First-principles data

1. B2 VRu (space group Pm-3m), -2% biaxial strain in the (001) plane: WC DOS within ~0.2 eV of E_F 1.540 states/eV per atom, mean Fermi speed 3.163 10⁵ m/s
2. trigonal lanthanum yttrium oxide (space group P-3m1, #164), +2.4% biaxial strain in the (0001) plane: DFT (LDA) a 3.852 Å, c-axis lattice parameter 11.20 Å, theoretical density 6.363 g/cm3, mean nearest-neighbor separation 2.327 Å, shortest bond length from O to its first coordination sphere 2.212 Å, longest O–X distance (X = first-shell neighbor) 2.827 Å
3. monoclinic Zr4Nb2CN5 (space group Pm, #6), +2% biaxial strain in the (100) plane: SevenNet-l3i5 (machine-learned potential) volume per atom 12.2 Å³/atom
4. orthorhombic WCoSi (space group Amm2, #38), +1.6% uniaxial strain along [010]: DFT-PBE longest Co–X distance (X = first-shell neighbor) 2.816 Å, average lateral strain -0.362 %
5. hexagonal AgLiSO4 (space group P6_3, #173): MACE-MPA-0 (machine-learned potential) E_form -1.49 eV/atom
6. trigonal WReSe2Te2 (space group P3m1, #156): PBE+D3(BJ) E_form -0.10 eV/atom
7. tetragonal Lu2CoAl8 (space group P4/mmm, #123), at 6 GPa: PET-OMat-S (machine-learned potential) volume per atom 16.4 Å³/atom
8. Sr3As4 (space group Fdd2): HSE06@PBE calculated lowest direct bandgap 1.336 eV
9. Zr4SSe6Te (space group P3m1): rev-vdW-DF2 DOS within ~0.4 eV of E_F 0.178 states/eV per atom
10. orthorhombic HfNiSi2 (space group Pmm2, #25): DFT-PBEsol volume per atom 14.5 Å³/atom
11. trigonal MgIn2HfO6 (space group P-3m1, #164): DFT-r2SCAN (remark: without LO-TO splitting) highest phonon wavenumber at q = 0 (without LO–TO splitting) 687 cm^-1
12. orthorhombic GaAlPBi (space group Pmm2, #25): PET-MAD-S 1.6 (machine-learned potential) (remark: without LO-TO splitting) highest phonon wavenumber at q = 0 (without LO–TO splitting) 381 cm^-1
13. tetragonal TaNbO5 (space group I4mm, #107): MACE-MPA-0 (machine-learned potential) volume per atom 19.4 Å³/atom
14. hexagonal Ga2TeSe (space group P-6m2, #187), -0.8% uniaxial strain along [1-100]: PBE+D3(BJ) a 3.912 Å, c-axis lattice parameter 16.29 Å, theoretical density 5.297 g/cm3, mean nearest-neighbor separation 2.508 Å, shortest bond length from Te to its first coordination sphere 2.635 Å, longest Te–X distance (X = first-shell neighbor) 2.638 Å
15. triclinic Ge2HfSiN4O2 (space group P1, #1), +2% uniaxial strain along [010]: DFT-PBE m_h* (harmonic average over directions) 3.147 m_0, strain energy E_s 2.243 meV atom⁻¹, stress along the uniaxial loading direction (positive for tension) 2.486 GPa
16. MoSeTe, freestanding sheet: DFT-HSE06 calculated lowest direct bandgap 1.680 eV
17. Li2AlInI6 (space group Fm-3m): PET-OMat-S (machine-learned potential) E_form -0.65 eV/atom
18. 2H-silicon carbide, started as wurtzite: LAK (remark: doubtful: it includes the strain energy of another functional's geometry) E_form -0.30 eV/atom; vs lab value: SiC (β, cubic, F-43m): formation enthalpy -65.3 kJ/mol (298 K)
19. SnSi5C2 (space group Cm), +3% biaxial strain in the (001) plane, other dimensions held: DFT-r2SCAN mean nearest-neighbor separation 2.076 Å, shortest bond length from Si to its first coordination sphere 1.935 Å, longest Si–X distance (X = first-shell neighbor) 2.447 Å
20. argutite (germanium dioxide), +2.4% biaxial strain in the (001) plane, other dimensions held: DFT-PBEsol (remark: doubtful) ⟨ε_∞⟩ 4.635, n_∞ (orientational average) 2.153; vs lab value: unstrained GeO2 (P42/mnm): electronic permittivity 4.4 (along c); unstrained GeO2 (tetragonal, rutile, P42/mnm): refractive index 2.05
21. trigonal NbTaN2 (space group P-3m1, #164): DFT-PBEsol DOS within ~0.2 eV of E_F 0.261 states/eV per atom, mean Fermi speed 4.686 10⁵ m/s, shear modulus (VRH average) 204.9 GPa, Hill-averaged Young's modulus 512.3 GPa, C11 525.9 GPa, C12 281.9 GPa
22. orthorhombic CrMoO6 (space group Amm2, #38), at 6 GPa: DFT-PBE (remark: doubtful) volume per atom 13.3 Å³/atom
23. cubic rubidium bromide (space group Fm-3m, #225), on the lattice of RbCl: GW (G0W0 from PBE) calculated lowest direct bandgap 7.124 eV; vs lab value: unstrained RbBr (Fm-3m): band gap 7.7 eV (single crystal)
24. hexagonal ThZn2 (space group P6/mmm, #191): rev-vdW-DF2 (remark: doubtful: it includes the strain energy of another functional's geometry) E_form -0.29 eV/atom